First-principles data

Within r2SCAN+D3(BJ)-ATM, white elemental phosphorus (#2) (at a pressure of 1 GPa) is found to have an average volume per atom of 24.1 A^3/atom. When P (P-1) at ambient pressure is measured, the volume is 26.47 Å³/atom (158 K, diffraction).
orthorhombic Si2Ge3C (#44) ([010], [100] shear strain component = +2.25%) was studied in GFN1-xTB (tight binding), where its DOS near E_F (about ±0.2 eV) equals 0.029 states/eV per atom, its energy relative to the unstrained structure equals 1.017 meV atom⁻¹ and its shear stress equals 0.742 GPa.
monoclinic barium calcium tungsten oxide (Ba2CaWO6) (#12) (uniaxial [001] strain of -1%) was studied in PBEsol, where its energy relative to the unstrained structure equals 0.744 meV atom⁻¹ and its longitudinal stress in uniaxial tension (+) or compression (−) equals -1.635 GPa.
Within r2SCAN+D3(BJ), rhombohedral Lu2PbCl2 (#166) is found to have a DOS near E_F (about ±0.2 eV) of 0.117 states/eV per atom.
Within SevenNet-0+D3(BJ) (machine-learned potential), orthorhombic ScInO3 (#62) is found to have a Debye characteristic temperature from elastic data of 472.8 K.
SrCoS2O8 (C2/m) was studied in r²SCAN, where its formation energy per atom equals -1.91 eV/atom.
TaSi3CGe3 (R3m) was studied in MACE-MPA-0 (machine-learned potential), where its formation energy per atom equals 0.17 eV/atom.
Within r2SCAN+D3(BJ), tetragonal In2AlAs2Sb (#119) is found to have a formation energy per atom of -0.34 eV/atom.
Within SevenNet-l3i5 (machine-learned potential), tetragonal Hf4PdHg (#123) is found to have a bulk modulus of 123 GPa.
Within LDA, tetragonal Na6S2Se (#139) is found to have an average volume per atom of 22.9 A^3/atom.
Within LDA, Cu2In2SeSTe2 (C2) (remark: doubtful: the gap is so narrow that the bands may be crossed or inverted) is found to have a calculated band gap E_g of 0.03 eV.
Within r²SCAN, hexagonal Ca3ZnAl3In2 (#189) is found to have a formation energy per atom of -0.37 eV/atom.
Within PBEsol, AlB3As4 (R3m) is found to have an average volume per atom of 15.6 A^3/atom.
tetragonal CaZnGa2Al (#119) ((001) biaxial strain, ε = +3%) was studied in BEEF-vdW (remark: doubtful), where its energy relative to the unstrained structure equals 11.04 meV atom⁻¹.
cubic SrTiIrGa (#216) was studied in LDA, where its average volume per atom equals 17.1 A^3/atom.
Within PBEsol, triclinic Zr8TaW (#2) (remark: doubtful: the cell and its end members may not have kept one structure) is found to have a ΔH_mix relative to Zr4W (I4/m) and Zr4Ta (I4/m) of -2.408 meV atom⁻¹.
rhombohedral La2Ru3Pt (#166) was studied in vdW-DF, where its DOS near E_F (about ±0.2 eV) equals 0.708 states/eV per atom.
Within r²SCAN, monoclinic TlInCl2F4 (#12) is found to have a softest optical mode frequency at q = 0 (negative if unstable) of 61.93 cm^-1, a ⟨ε_∞⟩ of 3.131 and a n_∞ (orientational average) of 1.770.
monoclinic Na2LaBiTe2S2 (#10) was studied in MS2 (remark: doubtful), where its average electron effective mass equals 0.24 m_0.
beta-TaNO ((001) biaxial strain, ε = -1%) was studied in PET-MAD-S 1.6 (machine-learned potential), where its energy relative to the unstrained structure equals 3.983 meV atom⁻¹ and its average in-plane stress (σ_xx + σ_yy)/2 (tensile > 0) equals -5.955 GPa.
InGa2AlP4 (P-42m) was studied in PBEsol, where its calculated band gap E_g equals 1.36 eV.
tetragonal ordered CdS0.6Se0.4 (#119) (uniaxial [001] strain of +2%) was studied in HSE06, where its calculated minimum vertical band gap equals 1.693 eV, its energy relative to the unstrained structure equals 0.980 meV atom⁻¹ and its longitudinal stress in uniaxial tension (+) or compression (−) equals 0.603 GPa.
SrMg2O3 (Immm) was studied in HSE06, where its calculated minimum vertical band gap equals 4.982 eV.
Within PBEsol, rhombohedral Mg4PdAg2 (#166) is found to have a formation energy per atom of -0.31 eV/atom.
Within LDA, rhombohedral Zn4SSe2Te (#160) is found to have an average volume per atom of 22.0 A^3/atom.
Within MACE-MPA-0 (machine-learned potential), Sb3AlN3P (P3m1) (remark: doubtful: it relaxed to a cell whose proportions differ from the given one's by over 8%) is found to have an elastic stiffness coefficient c44 of 3.37 GPa and a Poisson's ratio ν_H in the Hill approximation of 0.336.
Within HSE06, monoclinic SrAsH (#11) is found to have a softest optical mode frequency at q = 0 (negative if unstable) of 62.56 cm^-1.
hexagonal ZrCuSn (#186) ((0001) biaxial strain, ε = +1.5%) was studied in PET-OMAD-S (machine-learned potential) (remark: without LO-TO splitting), where its highest optical phonon frequency at Γ equals 201 cm^-1.
orthorhombic Mg2CdHgS2Se2 (#25) ((010) biaxial strain, ε = +3%) was studied in PET-MAD-S 1.6 (machine-learned potential), where its average volume per atom equals 26.7 A^3/atom.
half-Heusler ZrRhBi ((001) biaxial strain, ε = -1%) was studied in r²SCAN, where its average volume per atom equals 21.7 A^3/atom.
Au2In (I4/mcm) was studied in PBEsol, where its elastic stiffness coefficient c33 equals 117.1 GPa, its elastic stiffness coefficient c44 equals 25.66 GPa, its direction-averaged Drude plasma frequency equals 6.606 eV, its in-plane Drude plasma frequency equals 5.998 eV, its intraband plasma energy for polarisation parallel to the c axis equals 7.679 eV and its ⟨ρλ⟩ (orientational average) equals 12.69 10⁻¹⁶ Ω m².
Within HSE06, monoclinic strontium triarsenide (SrAs3) (#12) (at the lattice parameters of SrP3) is found to have a calculated minimum vertical band gap of 1.156 eV.